| formula | symmetry | case | experiment | method | result |
|---|---|---|---|---|---|
| MgBr2·9H2O | C2/c | - | - | r²SCAN+D3 | volume 9.8 Å³/atom |
| sulvanite-type copper tantalum selenide | P-43m, cubic | - | - | r²SCAN | calculated least direct gap 2.23 eV |
| Ba4CaCdBi4 | I222, orthorhombic | - | - | GGA-PBEsol | density 6.40 g/cm³ |
| Ge2H6ICl | Cm, monoclinic | - | - | rev-vdW-DF2 | density 2.86 g/cm³ |
| Na2Ga2SnS6 | I-42d, tetragonal | - | Na2Ga2SnS6 (α, orthorhombic, Fdd2): density = 3.052 g/cm³ (X-ray density) | r²SCAN+rVV10 | density 3.12 g/cm³; energy above competing phases 31 meV/atom; cohesive energy 3.68 eV/atom |
| AlBF6 | Fm-3m, cubic | - | - | GGA-PBE | net moment 0.00 μB/atom |
| HgTa3S6 | P6322, hexagonal | spin polarisation off | - | r²SCAN | volume 26.2 Å³/atom |
| CsH4F5 | I41/a | - | - | r²SCAN | net moment 0.00 μB/atom |
| BiScSe3 | P2/m, monoclinic | - | - | r²SCAN+rVV10 | volume 26.6 Å³/atom |
| NaAuI2 | P-42m | - | - | r²SCAN+rVV10 | volume 37.6 Å³/atom |
| Na2NiOsO6 | P21/c | - | - | PBE+U | energy of formation -1.52 eV/atom |
| CdI2-type iron dibromide | P-3m1, trigonal | - | volume = 25.63 Å³/atom (293 K, diffraction) | GGA-PBE | volume 28.9 Å³/atom |
| CdZnS2 | I-42d, tetragonal | - | - | PBEsol, harmonic | lowest optical phonon at Γ (negative if imaginary) by PBEsol 64 cm⁻¹; highest phonon at Γ without the LO shift by PBEsol 318 cm⁻¹; lowest phonon among the waves that double the cell (negative if imaginary) by PBEsol 48 cm⁻¹; most imaginary phonon (negative, or 0 if there is none) by PBEsol 0 cm⁻¹; top of the phonon spectrum by PBEsol 332 cm⁻¹; mean phonon frequency by PBEsol 193 cm⁻¹ |
| pseudobrookite-type ferrous dititanate | - | - | - | GGA-PBE | largest atomic moment 3.28 μB; magnetisation 0.00 T; lead of parallel spins over the best other order -47 meV per magnetic atom |
| N3S3Cl3 | R3m | - | - | HSE06+D3 | volume 21.6 Å³/atom |
| RuPSe | P21/c, monoclinic | - | - | r²SCAN | electronic permittivity by r2SCAN 15.78 |